We ran PBEsol on SrPd4Ag (F-43m) and found that its atomic volume is 17.9 Å^3/atom. We ran r²SCAN+rVV10 on Ba1 O4 Y2 (Cmcm) (on the lattice of BaLa2O4) and found that its calculated direct gap E_g,dir is 3.512 eV. When SiSSe (Ima2) is calculated with DD-r²SCANH, the calculated E_g is 4.47 eV. When β-HgS (F-43m) (+1% biaxial strain in the (001) plane) is calculated with WC, the strain energy E_s is 0.681 meV/atom and the average in-plane stress (tensile positive) is 0.437 GPa. When ε-Mn4N is calculated with HSE06, the atomic volume is 13.5 Å^3/atom. Measurements on Mn4N (Pm-3m) find a volume of 11.57 Å³/atom (diffraction). We ran DD-r²SCANH on ordered Mo0.5W0.5Se3 (P4/n) and found that its calculated E_g is 1.35 eV. We ran PBEsol on Ge1 Nb1 Ti1 (I4/mmm) (on the lattice of NbNiGe) and found that its product of resistivity and electron mean free path along the c direction is 12.35 10⁻¹⁶ Ω m². When Al5N2As3 (R3m) (at 3 GPa) is calculated with WC, the D(E) averaged from about 0.2 eV below to about 0.2 eV above E_F is 0.070 states/eV per atom. We ran HSE06 on Pd5 Zn1 (Cmmm) and found that its frequency of the lowest Γ-point optical mode (negative values denote imaginary frequencies) is 109.1 1/cm. We ran v2-sregTM on NiAs-type VP (started as NiAs type) and found that its D(E) averaged from about 0.2 eV below to about 0.2 eV above E_F is 0.632 states/eV per atom. We ran r2SCAN on Pt5Ag4 (I4/mmm) and found that its atomic volume is 16.0 Å^3/atom. We ran PBEsol on Ba3 In1 N3 (P6_3/m) and found that its single-crystal elastic constant C33 is 93.64 GPa, its single-crystal elastic constant C44 is 25.07 GPa, its isotropic Poisson ratio (VRH) is 0.285, its polycrystalline longitudinal sound velocity is 3.979 km s⁻¹, its S-wave velocity of the polycrystalline material is 2.181 km s⁻¹ and its Θ_D (elastic) is 253.7 K.